Simulation summary

compound, symmetry, case, method, remark, highest Γ-point phonon frequency [cm-1], observed
hcp silver, -, -, SevenNet-0 (machine-learned potential), without LO-TO splitting, 155, -
ordered PbZr0.5Ti0.5O3, #25, Pm starting geometry, PBEsol, without LO-TO splitting, 715, -
MoSeTe, #186, (0001)-plane biaxial strain: +0.5%, PBE+D3(BJ), without LO-TO splitting, 320, -
CaMg2Bi2, P-3m1, -1% uniaxial strain along [1-100], PET-OMat-S (machine-learned potential), without LO-TO splitting, 225, -
SnCdF6, #148, (0001)-plane biaxial strain: +4.5%, PBE, without LO-TO splitting, 575, -
rhombohedral BiBa2SbO6, -, (10-10)-plane biaxial strain: +0.8%, PBEsol, without LO-TO splitting, 651, -
Sn2NiCu3Au2, #6, -, PBE, without LO-TO splitting, 185, -
Ba2CsPBr2, #187, -, LDA, without LO-TO splitting, 240, -
Mg5HgSe2Te4, #156, -, PET-OMat-S (machine-learned potential), without LO-TO splitting, 298, -
PdHg2Zn, Pmm2, -, MACE-MPA-0 (machine-learned potential), without LO-TO splitting, 144, -
hcp La, P63/mmc, "+1.6% biaxial strain in the (0001) plane, other dimensions held", PET-OMat-S (machine-learned potential), without LO-TO splitting, 38, -
Zn5MgSe6, #146, -, MACE-MPA-0 (machine-learned potential), without LO-TO splitting, 267, -
tin nitride, #159, -, PET-OMAD-S (machine-learned potential), without LO-TO splitting, 757, -
HgTe, F-43m, at 4 GPa, PBE, without LO-TO splitting, 121, "HgTe (zinc blende, F-43m): highest zone-centre phonon = 116 cm⁻¹ (film, 1.5 K, resonant Raman scattering)"
Cd2HgS2Se, P3m1, -, Stillinger-Weber (force field), without LO-TO splitting, 359, -
SnZrPb2O6, #107, -, PBE, without LO-TO splitting, 752, -
V3ZrN4, #65, -, PET-OMat-S (machine-learned potential), not the ground state; without LO-TO splitting, 632, -
hexagonal diamond Si, P63/mmc, +2.4% biaxial strain in the (0001) plane, SevenNet-0 (machine-learned potential), without LO-TO splitting, 403, "unstrained Si (4-layer polytype, P63/mmc): highest zone-centre phonon = 516 cm⁻¹ (powder, Raman at room temperature)"
Cu6SeS5, Cm, -, PET-OMat-S (machine-learned potential), without LO-TO splitting, 426, -
PtSn2S4Se2, -, "ultrathin sheet, biaxially strained in plane by -0.8%", PET-MAD-S 1.6 (machine-learned potential), without LO-TO splitting, 320, -
AlSc4YN6, #5, -, SevenNet-l3i5 (machine-learned potential), without LO-TO splitting, 657, -
β-tin, -, uniaxial [110] strain of -0.8%, PET-OMAD-S (machine-learned potential), without LO-TO splitting, 132, "unstrained Sn (beta-Sn, body-centred tetragonal, I41/amd): highest zone-centre phonon = 125.1 cm⁻¹ (300 K, Raman scattering)"
Al2LuLaO6, #121, -, SevenNet-0 (machine-learned potential), without LO-TO splitting, 739, -
Hg5MgS3Se3, #156, -, PET-MAD-S 1.6 (machine-learned potential), without LO-TO splitting, 300, -
LaScB6C6, R3m, -, MACE-MPA-0 (machine-learned potential), without LO-TO splitting, 1168, -
chalcopyrite cadmium germanium arsenide, -, -, SevenNet-l3i5+D3(BJ) (machine-learned potential), without LO-TO splitting, 243, "highest zone-centre phonon = 274 cm⁻¹ (at room temperature, by Raman scattering, on a slice of an ingot)"
TaScBa2O6, #123, -, AM05, without LO-TO splitting, 752, -
YLaMgO4, #107, -, MACE-MPA-0 (machine-learned potential), without LO-TO splitting, 732, -
ordered WS1.5Se0.5, #164, -, SevenNet-0+D3(BJ) (machine-learned potential), without LO-TO splitting, 404, -
GaScSi2O7, C2, -, MACE-MPA-0 (machine-learned potential), without LO-TO splitting, 1086, -
ordered HgSe0.5Te0.5, #160, -, Stillinger-Weber (force field), without LO-TO splitting, 206, -
AlBNP, #156, at 5 gigapascals, PET-OMAD-S+D3(BJ) (machine-learned potential), without LO-TO splitting, 874, -